DFT results

Task: estimate the non-SCC DFTB (tight binding) result for orthorhombic silicon dioxide (#40) (at 12 GPa).
Answer: average volume per atom 10.6 Å^3/atom
In the lab, SiO2 (P3121) at ambient pressure shows a volume of 12.62 Å³/atom (diffraction).

Q: What does GGA-PBEsol give for monoclinic As3PSn2Zn2 (#5) (remark: doubtful: the gap is so narrow that the bands may be crossed or inverted)?
A: The calculated E_gap is 0.11 eV.

Task: estimate the HSE result for Ruddlesden-Popper strontium orthostannate (#139) (-3% uniaxial strain along [110]).
Answer: average transverse strain 0.836 %

Task: estimate the r2SCAN+SOC result for ZrHf4Co (P4/mmm) (-2.4% uniaxial strain along [001]).
Answer: N(E) within ~0.2 eV of EF 1.041 states/eV per atom

Task: estimate the AM05 result for C40 CrSi2 (P6222) (remark: doubtful: it includes the strain energy of another functional's geometry).
Answer: E_form -0.54 eV/atom
In the lab, CrSi2 (P6222) shows a formation enthalpy of -23.1 kcal/mol (298 K).

Task: estimate the RPA@PBEsol result for tetragonal MnRu2Ti (#123) (remark: doubtful: it includes the strain energy of another functional's geometry).
Answer: E_form -0.42 eV/atom

Task: estimate the r²SCAN result for Sc3ZnC (Cmcm).
Answer: N(E) within ~0.2 eV of EF 1.054 states/eV per atom

Task: estimate the r²SCAN result for tetragonal Mn5SeTe4 (#119) (remark: not the ground state).
Answer: average volume per atom 31.0 Å^3/atom

Q: What does HSE give for triclinic BaBr4H2Sr (#1) (P1 order with 67% unlike pairs)?
A: The calculated E_gap is 5.92 eV.

Q: What does SOGGA11 give for Nb5MoSn2 (P-4m2)?
A: The E_form is -0.23 eV/atom.

Q: What does HSE12s+SOC give for hexagonal AlPtZr (#189) (-3% uniaxial strain along [1-100], other dimensions held)?
A: The calculated E_gap is 0.00 eV.

Q: What does HSE give for Mo2RhAl (P4/mmm) (on the lattice of Mo2RhCo)?
A: The B0 is 344 GPa.

Task: estimate the GGA-PBEsol result for LiAlW2O8 (P-3m1) (remark: doubtful).
Answer: reciprocal of the direction-averaged inverse hole effective mass 2.146 m_0

Task: estimate the GGA-PBEsol result for trigonal Fe5Ge (#164) (+1% biaxial strain in the (11-20) plane).
Answer: calculated E_gap 0.00 eV

Task: estimate the GGA-PBEsol result for tetragonal Al2Co3Ta (#123).
Answer: calculated E_gap 0.00 eV

Task: estimate the N12 result for Ca4Sn3O10 (I4/mmm).
Answer: reciprocal of the direction-averaged inverse hole effective mass 1.235 m_0

Q: What does HSE give for IrCo6Pt (P-6m2)?
A: The calculated E_gap is 0.00 eV.

Q: What does GAM give for hexagonal zirconium ditelluride (#186)?
A: The N(E) within ~0.2 eV of EF is 0.343 states/eV per atom.

Q: What does HSE give for rhombohedral Hf2Mo2V3 (#166) (remark: doubtful: this method may have relaxed the cell to another structure than the given one)?
A: The average volume per atom is 16.3 Å^3/atom.

Q: What does MACE-MPA-0 (machine-learned potential) give for triclinic Ag4O8SiSnZn2 (#1) (-2.4% biaxial strain in the (100) plane, other dimensions held)?
A: The ΔE vs. the undeformed cell is 10.53 meV/atom and the mean in-plane stress σ∥ (positive = tensile) is -5.142 GPa.

Q: What does PBEsol+SOC give for monoclinic IrU (#14) (+4.5% uniaxial strain along [010]) (remark: doubtful)?
A: The calculated E_gap is 0.00 eV.
Experiment gives unstrained IrU (P21/c) a band gap of 0 eV (a metal, no gap).

Q: What does DFT-LDA give for triclinic AsBiCdO5 (#2) (remark: doubtful)?
A: The reciprocal of the direction-averaged inverse hole effective mass is 2.352 m_0.

Task: estimate the PBEsol+D3(BJ) result for triclinic C6H4ClN3 (#2) (at 1.5 GPa).
Answer: calculated E_gap 2.71 eV

Task: estimate the GGA-PBEsol result for monoclinic O9Pb3SnTi2 (#8) (-4.5% uniaxial strain along [001], other dimensions held).
Answer: me* 1.34 m_0